First-principles data

* Ge7 Si5 in C2, no. 5: r²SCAN minimum optical phonon frequency ω_min at the Γ point (imaginary modes negative) 91.71 cm^-1
* Ni2GeSi in P21/m: PBE mean atomic volume 13.0 Å³ per atom
* H1 I1 Ni1 in P6_3/mmc, no. 194, +1.5% strain along the [0001] axis, no transverse cell relaxation: PBE strain-induced change in total energy 1.442 meV/atom, applied uniaxial stress (σ > 0 for tension) 1.776 GPa
* ScAlSi2O7 in C2: rigid-ion Morse (force field) mean atomic volume 10.7 Å³ per atom
* matlockite (PbFCl) in P4/nmm, no. 129, 6 GPa: PBEsol dilatation ΔV/V -7.932 %
* low quartz (SiO2): Vashishta (force field) mean atomic volume 12.6 Å³ per atom [measured: volume 12.57 Å³/atom (diffraction)]
* In2 Mn1 Sn1 Te4 in I-42m, no. 121, biaxially strained by +1.6% in the (001) plane, cell otherwise fixed: PBE magnetic moment 0.00 μB per atom
* Ca3SnCl8 in P3m1: rev-vdW-DF2 mean atomic volume 28.0 Å³ per atom
* rhombohedral BiFeO3 in R3c, +3% uniaxial strain along [0001], other dimensions held: LDA+U (remark: not the ground state) calculated band gap 1.55 eV
* Cl1 Tl1 in Fm-3m, no. 225: GW (G0W0 from PBE) calculated min. direct gap 3.943 eV [measured: Cl1 Tl1 (CsCl structure, Pm-3m): smallest direct gap 3.41 eV (4.2 K, X6+ to X6-)]
* Al1 Co2 Ta1 in P4/mmm, no. 123, spin-restricted: PBEsol density of states N(E) averaged over approximately E_F ± 0.4 eV 0.934 states/eV per atom, energy relative to the ferromagnetically initialized state -5.90 meV per Co atom
* Cr1 Mn1 O4, 2D sheet: WC density of states N(E) averaged over approximately E_F ± 0.2 eV 0.414 states/eV per atom, electron spin polarization in an energy window around E_F 100 %